Calculated properties

Q: What does Stillinger-Weber (force field) give for Zn₂SSe (space group P3m1) (at p = 3 GPa)?
A: The volume per atom is 21 Å3/atom.

Q: What does rev-vdW-DF2 give for SrO2 (space group I4/mmm) (at 4 GPa)?
A: The volume per atom is 14 Å3/atom.
When SrO2 (I4/mmm) at ambient pressure is measured, the volume is 13.76 Å³/atom (diffraction).

Q: What does DFT (LDA) give for arsenopyrite FeAsS?
A: The me* is 2.72 m_e.

Task: estimate the DFT-PBEsol result for Sn₂SiGe₃ (space group P3m1) (biaxially strained by -0.75% in the (0001) plane).
Answer: volume per atom 26 Å3/atom

Task: estimate the DFT-PBE result for Cd₂CrGe₂ (cadmium chromium germanide) (space group Imm2) (fixed Hg₂CrGe₂ cell).
Answer: average DOS within approximately ±0.2 eV of the Fermi level 0.373 states/eV per atom, spin polarisation of the electronic states near the Fermi level 22.43 % and largest local magnetic moment (spin contribution) 3.592 μ_B

Q: What does DFT-PBEsol give for KBiHf₂O₆ (potassium bismuth hafnium oxide) (space group Amm2) (at p = 8 GPa)?
A: The cell length a is 8.119 angstrom, the b is 5.670 angstrom, the length of lattice vector c is 5.764 angstrom, the mass density is 8.775 g cm⁻³, the nearest-neighbor distance averaged over all atoms is 2.105 angstrom and the mean distance between the bismuth site and the 12 closest atoms is 2.783 angstrom.

Task: estimate the DFT-PBE result for ZrS (zirconium sulfide) (space group P4/nmm).
Answer: average DOS within approximately ±0.2 eV of the Fermi level 0.638 states/eV per atom, average Fermi velocity 5.097 10⁵ m/s, Drude ħω_p (rms average over x, y and z) 5.904 eV, unscreened plasma energy in the basal plane 6.938 eV, bare c-axis plasma frequency ωp,c 2.881 eV and ⟨ρλ⟩ (orientational average) 9.029 10⁻¹⁶ Ω m²

Q: What does PBE+U give for the Ba-Gd-Al-Sn compound Ba₃Gd₂Al₅Sn (space group P-6m2)?
A: The largest local magnetic moment (spin contribution) is 7.070 μ_B.

Q: What does GLLB-SC give for MoSSe (space group P-6m2)?
A: The harmonic mean of the directional hole effective masses is 0.801 m_e.

Task: estimate the MACE-MPA-0 (machine-learned potential) result for FeNiO2 (space group P4/mmm) (-0.75% biaxial strain in the (001) plane).
Answer: volume per atom 10 Å3/atom

Q: What does DFT-PBEsol give for CuBa₂Cl₄I₂ (space group I4/mmm)?
A: The average DOS within approximately ±0.2 eV of the Fermi level is 0.240 states/eV per atom, the largest local magnetic moment (spin contribution) is 0.046 μ_B and the spin polarisation of the electronic states near the Fermi level is -3.41 %.

Q: What does MACE-MPA-0 (machine-learned potential) give for the Ni-Pt-Cu-Al compound NiPtCuAl (space group F-43m)?
A: The volume per atom is 13 Å3/atom.

Task: estimate the PBE+U result for NaTi2Cr6O13 (space group R-3).
Answer: theoretical band gap on the k-point mesh, which may exceed the true gap (0 if below 0.1 eV) 0.00 eV

Q: What does RPBE give for elpasolite Cs2LiLaCl6 (space group Fm-3m)?
A: The Poisson's ratio νH in the Hill approximation is 0.307, the longitudinal wave velocity of the polycrystalline aggregate is 3.100 km/s, the aggregate shear-wave velocity VS is 1.634 km/s and the θD^el is 168.7 K.

Task: estimate the MACE-MPA-0+D3(BJ) (machine-learned potential) result for In3GaP3As (space group R3m) (-2% biaxial strain in the (0001) plane).
Answer: volume per atom 25 Å3/atom

Task: estimate the PBE+D3(BJ) result for KPb2 (space group Fd-3m).
Answer: formation energy from the elements -0.2 eV atom⁻¹

Task: estimate the DFT (LDA) result for 2H-GaSb (remark: without LO-TO splitting).
Answer: maximum zone-center phonon frequency (no LO-TO splitting) 231 cm⁻¹
Experimentally, GaSb (F-43m) has a highest zone-centre phonon of 226 cm⁻¹ (by Raman scattering, on a bulk sample).

Q: What does WC give for Cu3Au-type AuAg₃?
A: The volume per atom is 17 Å3/atom.

Task: estimate the GW (G₀W₀@PBE) result for ScGaAl₂N₄ (scandium gallium aluminum nitride) (space group P-42m) (strained +2.25% in shear between [001] and [100]).
Answer: theoretical Eg (direct) 4.509 eV

Task: estimate the PET-OMat-S (machine-learned potential) result for the Ta-Co-Ag compound TaCo₂Ag (space group P4/mmm).
Answer: lowest zone-center optical phonon frequency (negative if imaginary) 91.28 cm⁻¹

Q: What does PET-MAD-S 1.6 (machine-learned potential) give for Ta2GeSn (space group P3m1)?
A: The formation energy from the elements is 0.6 eV atom⁻¹.

Q: What does SevenNet-0 (machine-learned potential) give for Zn2SnGeO6 (space group R3)?
A: The bulk elastic modulus is 183 GPa.

Q: What does PBEsol+D3(BJ) give for an atomically thin sheet of CdH₂O₂ (remark: without LO-TO splitting)?
A: The maximum zone-center phonon frequency (no LO-TO splitting) is 3664 cm⁻¹.

Task: estimate the DFT (LDA) result for HfZrSn₂S₈ (hafnium zirconium tin sulfide) (space group P3m1) (biaxially strained by +0.8% in the (0001) plane).
Answer: harmonic mean of the directional hole effective masses 0.749 m_e, strain energy Es 1.199 meV atom⁻¹ and mean in-plane stress (negative in compression) 1.290 GPa

Q: What does HSE06@PBE give for a sheet of SnGeSb4Te8?
A: The theoretical bandgap is 0.4 eV.

Q: What does DFT-PBEsol give for Cd4Hg2SeS5 (space group P3m1) (+1.5% biaxial strain in the (11-20) plane)?
A: The cell length a is 4.193 angstrom, the length of lattice vector c is 20.68 angstrom, the mass density is 5.839 g cm⁻³, the nearest-neighbor distance averaged over all atoms is 2.550 angstrom, the shortest Hg–neighbor distance in the first coordination shell is 2.556 angstrom and the distance from mercury to the furthest atom in its first coordination sphere is 2.561 angstrom.

Q: What does DFT (LDA) give for Pb2TiVS6 (space group Pmm2) (+1.6% biaxial strain in the (001) plane)?
A: The distance from vanadium to the furthest atom in its first coordination sphere is 2.057 angstrom and the out-of-plane strain normal to (001) is -3.867 %.

Task: estimate the PBE+D4 result for AgHF₂ (space group R-3m).
Answer: static dielectric constant ε0 8

Q: What does DFT-PBEsol give for the Mo-Mn compound MoMn (space group Cmmm) (uniaxial strain ε = -1% along [100])?
A: The volume per atom is 13 Å3/atom.

Q: What does DFT-PBEsol give for ScBiFe₂O₆ (scandium bismuth iron oxide) (space group P4/mmm)?
A: The cell length a is 5.286 angstrom, the length of lattice vector c is 3.723 angstrom, the mass density is 7.367 g cm⁻³ and the nearest-neighbor distance averaged over all atoms is 2.016 angstrom.

Task: estimate the LAK result for InGaAs₂ (indium gallium arsenide) (space group Pmn2₁) (fixed InGaP₂ cell).
Answer: harmonic mean of the directional hole effective masses 0.188 m_e

Q: What does PET-OMAD-S (machine-learned potential) give for AlGa₂NAs₂ (space group I-4m2)?
A: The bulk elastic modulus is 89 GPa.